| Compound | Space group | Method | Result | expt. |
|---|---|---|---|---|
| ThSi2-type BaGe2 | I41/amd | PBEsol | unit-cell parameter a 4.725 Å; c lattice constant 14.592 Å | a = 4.769, c = 14.737 Å |
| B2 NiTi | Pm-3m, no. 221 | revTPSS | unit-cell parameter a 2.974 Å | a = 3.015 Å (B2, 298 K) |
| Ni5Pr | P6/mmm, no. 191 | BEEF-vdW | unit-cell parameter a 5.021 Å; c lattice constant 4.005 Å | a = 4.957, c = 3.976 Å (CaCu5 type) |
| Au2Nb | P6/mmm, no. 191 | PBE | unit-cell parameter a 4.689 Å; c lattice constant 2.764 Å | a = 4.61, c = 2.72 Å (diffraction) |
| F4OW | P-1, no. 2 | r2SCAN+D4 | unit-cell parameter a 5.001 Å; lattice constant b 8.573 Å; c lattice constant 8.596 Å; interaxial angle alpha 112.49 °; β 93.91 °; angle between the a and b axes 94.10 ° | - |
| hcp Gd | - | r2SCAN+D4 | unit-cell parameter a 3.627 Å; c lattice constant 5.886 Å | a = 3.63 Å (hexagonal) |
| AlSc2 | P6_3/mmc, no. 194 | vdW-DF-cx | unit-cell parameter a 4.861 Å; c lattice constant 6.098 Å | a = 4.888, c = 6.166 Å (Ni2In type, powder, X-ray diffraction) |
| tetragonal BH4Na | P4_2/nmc, no. 137 | revTPSS | unit-cell parameter a 4.324 Å; c lattice constant 5.815 Å | a = 4.332, c = 5.869 Å (10 K, neutron powder diffraction) |
| rock-salt NNb | - | BEEF-vdW | unit-cell parameter a 4.429 Å | a = 4.39 Å (δ, cubic) |
| AsCNb2 MAX phase | P6_3/mmc, no. 194 | rev-vdW-DF2 | unit-cell parameter a 3.326 Å; c lattice constant 11.943 Å | a = 3.31, c = 11.9 Å (MAX phase) |
| hcp Hf | P63/mmc | r2SCAN+D4 | unit-cell parameter a 3.194 Å; c lattice constant 5.041 Å | a = 3.195, c = 5.051 Å (hcp) |
| TmPt3 | Pm-3m | PBE0 | unit-cell parameter a 4.050 Å | a = 4.042 Å (ordered Cu3Au type) |